* Li3NbO4 in I4/mmm: GW (G₀W₀@PBEsol) theoretical band gap 2.83 eV
* NbP2 in P6/mmm: hybrid DFT (HSE06) theoretical band gap 0.00 eV
* Nb2O6Sn in C2/c, -4.5% biaxial strain in the (001) plane: DD-PBE0 theoretical band gap 2.52 eV [experimental value: unstrained Nb2O6Sn (C2/c): band gap 2.3 eV]
* Ca2O4Sn in Pbam, -1.5% biaxial strain in the (001) plane: HISS theoretical band gap 5.51 eV [experimental value: unstrained Ca2O4Sn (Pbam): band gap 5.05 eV]
* InAl2P2N in I-4m2: CAM-B3LYP theoretical band gap 4.03 eV
* BBe2F2FrO3 in R32, +2% biaxial strain in the (0001) plane: DFT (r2SCAN) theoretical band gap 6.25 eV
* Cl3Cs2FH2 in Fmm2, -1.2% uniaxial strain along [100]: DFT (LDA) theoretical band gap 4.85 eV
* Al2AuCuSe4 in I-4, +3.38% shear strain between [100] and [001]: hybrid DFT (HSE06) theoretical band gap 1.75 eV
* BrI2 in C2, +1% uniaxial strain along [010]: HSE06+D3 (remark: doubtful: it relaxed to a cell whose proportions differ from the given one's by over 8%) theoretical band gap 2.25 eV
* CaGa3LiRu in R3m, -1.5% biaxial strain in the (0001) plane: DFT-PBEsol theoretical band gap 0.00 eV
* Se8Sn3V in P2/m: DFT (LDA) theoretical band gap 0.00 eV
* Ge4S5Te3 in P3m1: hybrid DFT (HSE06) theoretical band gap 0.00 eV